compound	symmetry	system	functional	remark	result	experimental value
ZnPbO2	P4mm, no. 99	[100] axis strained uniaxially by -2%	HSE06@PBE	-	calculated lowest direct band-gap energy E_dir 3.049 eV	-
cubic ReO3	Pm-3m, no. 221	at 15 GPa	PBEsol	-	calculated energy band gap 0.00 eV	ReO3 (Pm-3m) at ambient pressure: band gap 0 eV (a metal, no gap)
Hf4S2Se3Te3	P3m1	-	PBE+D3(BJ)	-	electronic DOS in a window of about ±0.4 eV centered on the Fermi energy 0.197 states/eV per atom	-
Pt	Fm-3m	-	MS2	-	bulk modulus B0 299 GPa	bulk modulus 277 GPa (equation of state from compression to 100 GPa)
WSeTe	P63mc	+1.5% biaxial strain in the (0001) plane	HSE06@PBE	-	calculated lowest direct band-gap energy E_dir 1.749 eV	-
ordered Ge0.25Si0.75	R3m, no. 160	at 2 GPa	Tersoff (force field)	without LO-TO splitting	highest Γ-point phonon frequency 533 cm⁻¹	Ge0.25Si0.75 (diamond-type random alloy, Fd-3m): highest zone-centre phonon 502 cm⁻¹ (film, 300 K, Raman scattering)
ZrN	P63/mmc, no. 194	biaxial ε∥ = -0.5%, (0001) plane	r2SCAN	-	calculated energy band gap 0.00 eV	unstrained ZrN (Fm-3m): band gap 0 eV (a metal, no gap)
Pt2Si	Fm-3m, no. 225	-	r2SCAN	-	electronic DOS in a window of about ±0.2 eV centered on the Fermi energy 0.536 states/eV per atom; ⟨vF⟩ 5.331 10⁵ m/s	-